Simulation summary

| Formula | Symmetry | System | Theory | Remark | Result | experimental value |
|---|---|---|---|---|---|---|
| MoNbW4 | #12 | uniaxial strain ∥ [010]: -3% | r²SCAN | - | lowest ω_opt(Γ) (< 0 if imaginary) 141.3 1/cm | - |
| Ag2Zr | #139 | - | rVV10 | - | E_form -0.06 eV per atom | - |
| B2 RuAl | Pm-3m | - | r²SCAN | - | mean density of states in a window of roughly ±0.4 eV centred on E_F 0.742 states/eV per atom; G_H 118.5 GPa; polycrystalline Young's modulus (Hill) 301.9 GPa; C11 352.7 GPa; C12 158.5 GPa; C44 135.3 GPa | shear modulus 106 GPa (polycrystal, experimental column of Table 8), Young's modulus 271 GPa (polycrystal, experimental column of Table 8) |
| CaCl4CsRb | #107 | - | LDA | - | E_form -2.41 eV per atom | - |
| Hf2C | R-3m | - | AM05 | - | mean density of states in a window of roughly ±0.2 eV centred on E_F 0.532 states/eV per atom; average Fermi velocity 4.021 10⁵ m/s | - |
| HfMoN | #129 | - | SG4 | - | V/N 12.9 Å^3/atom | - |
| Ca2Cl3N3Sr3Zn | #8 | - | PBEsol | doubtful | hole effective mass (harmonic mean over directions) 1.427 mₑ | - |
| AlAu2Ti | #123 | - | MS1 | - | net magnetic moment μ 0.27 μB per atom | - |